First-principles data

crystal; symmetry; system; expt.; method; remark; result
Ti3MoCN; Imm2; -; -; PBEsol; -; mean density of states in a window of roughly ±0.2 eV centred on E_F 0.481 states/eV per atom
CrNbN2; P4/mmm; +1.6% uniaxial strain along [001], other dimensions held; -; PBE; -; "mean density of states in a window of roughly ±0.2 eV centred on E_F 0.463 states/eV per atom; average v_F 5.914 10⁵ m/s; DOS spin polarization near E_F 1.89 %; highest spin magnetic moment among all atomic sites 2.339 μ_B"
Nb2CAl; R-3m; -; -; LAK; -; "mean density of states in a window of roughly ±0.2 eV centred on E_F 0.561 states/eV per atom; average v_F 4.303 10⁵ m/s"
Nb2SSe3; P3m1; -; -; PBEsol; -; mean density of states in a window of roughly ±0.2 eV centred on E_F 0.913 states/eV per atom
silicon; P63/mmc; -; -; PBE; -; mean density of states in a window of roughly ±0.2 eV centred on E_F 0.403 states/eV per atom
W2NbGeSi5; I4mm; -; -; RPBE; -; mean density of states in a window of roughly ±0.2 eV centred on E_F 0.214 states/eV per atom
B2 CoTi; Pm-3m; -; shear modulus 54 GPa, Young's modulus 143 GPa, C11 203 GPa (rectangular parallelepiped resonance); r2SCAN; -; "mean density of states in a window of roughly ±0.2 eV centred on E_F 0.618 states/eV per atom; average v_F 4.099 10⁵ m/s; DOS spin polarization near E_F 66.11 %; polycrystalline shear modulus in the Voigt-Reuss-Hill approximation 88.25 GPa; E_VRH 223.7 GPa; c11 276.0 GPa"
LiCdIn2; F-43m; at the lattice parameters of LiMgIn2; -; PBEsol; doubtful; "mean density of states in a window of roughly ±0.2 eV centred on E_F 0.459 states/eV per atom; average v_F 10.09 10⁵ m/s"